At the LDA (VWN) level, Lu2RuP [#38] (on the lattice of La2RuP) shows a calculated band gap of 0.00 eV.
According to r²SCAN, MgZnTe2 [I-42d] (-1% biaxial strain in the (110) plane) has a calculated minimum direct band gap of 2.434 eV.
According to vdW-DF-cx, Cd3Mn3S2Se4 [#164] (remark: not the ground state) has a total magnetic moment per atom of 1.14 μB per atom.
At the PBEsol level, K2NaLiTeSe [#24] shows a transverse sound velocity vt of the polycrystalline aggregate of 1.918 km s⁻¹ and an elastic Debye temperature θD of 206.7 K.
According to HSE06, LaPt2Au [P4/mmm] has a lowest zone-center optical phonon frequency (negative if imaginary) of 74.25 cm⁻¹.
According to SOGGA, L12-ordered Ni3Co (+2.4% biaxial strain in the (001) plane) has a volume of 10.5 A^3/atom.
At the LDA level, K2PbSnAs2 [P3m1] shows a C13 of 18.03 GPa, a C33 of 39.70 GPa, a C44 of 18.40 GPa, a VRH Poisson's ratio of 0.243, a longitudinal acoustic velocity (polycrystalline average) of 3.247 km s⁻¹ and a transverse sound velocity vt of the polycrystalline aggregate of 1.892 km s⁻¹.
At the r²SCAN level, η-AuSn4 [#68] (+0.8% biaxial strain in the (001) plane) shows a unit-cell edge length a of 6.542 Å, a lattice constant b of 12.13 Å, a cell parameter along the c axis of 6.487 Å, a ρ_calc of 8.671 g/cc, a nearest-neighbor distance averaged over all atoms of 2.898 Å and a shortest Au nearest-neighbour distance of 2.898 Å. In the lab, AuSn4 (Ccce) shows a = 6.547, b = 11.757, c = 6.496 Å (X-ray diffraction, on the paper's own axes). In the lab, unstrained AuSn4 (η, PtSn4 type, Aea2) shows a density of 9.2 g/cm³.
At the PBEsol level, rubidium hexafluorotitanate(IV) [#225] (on the lattice of Cs2TiF6) shows a median energy of optical transitions of 10.84 eV.
According to MS2, IrAu3 [#221] has an enthalpy of formation of 0.39 eV/atom.
At the r²SCAN+D3(BJ)-ATM level, LuBiO4 [#15] shows an average electron effective mass of 0.29 m0.
According to N12, Ti3Sn [#123] has an enthalpy of formation of -0.37 eV/atom.